Crystal  Symmetry  Case  Theory  V/N [Å3/atom]  experiment
HgIn4Sb4Se  R3m  -  HISS  33.4  -
tetragonal PtTa₇  I4/mmm  -  PBEsol  17.2  -
monoclinic Cu₃Pt₂  C2/m  -  PBEsol  13.0  -
β-tungsten monoboride  Cmcm  -  PBEsol  10.3  WB (I41/amd): volume 10.27 Å³/atom (diffraction)
monoclinic SnMg₃SrN₄  Cm  ε_biax = +2.25% in the (001) plane  r²SCAN+rVV10  14.3  -
2H-WSe2  P63/mmc  -  optB88-vdW  21.1  volume 20.26 Å³/atom (diffraction)
NaLiCdO2  P3m1  +1.5% biaxial strain in the (11-20) plane  PBEsol  12.6  -
rhombohedral AlZnAsS  R3m  ε_biax = -3.6% in the (0001) plane  MS-B86bl  20.6  -
SnGe5C2  R3m  -  GFN1-xTB (tight binding)  19.4  -
tetragonal NiHfSi  P4/nmm  -  N12  14.5  -
orthorhombic Mo₆B₃C  Amm2  ε_biax = -1% in the (001) plane  r²SCAN+D3(BJ)-ATM+SOC  11.1  -
tetragonal NiMoGe₂  P4mm  -  r²SCAN  15.4  -